At the r²SCAN level, SmOBr (samarium oxybromide) (P4/nmm, tetragonal) shows an E_f of -3.21 eV atom⁻¹. In experiments on it, the formation enthalpy is -941.3 kJ/mol, or -3.252 eV per atom (with estimated heat capacities, at 298 K, by Knudsen effusion).
According to r2SCAN+rVV10, Sb2Se3 (antimony selenide) (P2_1/c, monoclinic) has a mass density of 5.57 g/cm³, an energy relative to competing phases of 25 meV per atom and an E_coh per atom of 3.00 eV atom⁻¹. Experiment gives Sb2Se3 (Pnma) a cohesive energy of 2.82 eV per atom (heats of formation). Experiment gives Sb2Se3 (orthorhombic, Pnma) a density of 5.81 g/cm³ (298 K).
At the r²SCAN level, the (110) facet of Ca4Ir7As6 (Im-3m, cubic) shows a surface formation energy of 1.17 J/m2.
According to r2SCAN+rVV10, Ge5O(AsO4)6 (P-31c, trigonal) has a calculated minimum direct band gap of 3.40 eV.
At the r2SCANh level, NaSr4GaAs2Te3 (P2_1/c, monoclinic) shows a calculated energy band gap of 2.02 eV.
At the r2SCAN+U+rVV10 level, CuGeSiO5 (P2_1/c, monoclinic) shows a magnetic moment of 0.00 μB per atom.
According to r²SCAN, Lu4Hf2C4O (P-3m1) has a mass density of 11.26 g/cm³, an E_coh per atom of 7.01 eV atom⁻¹ and a density of states at the Fermi level of 0.212 per eV per atom.
At the GGA-PBEsol level, NaLi5Zn6V5SbO24 (P1) shows a mean atomic volume of 13.4 A^3/atom.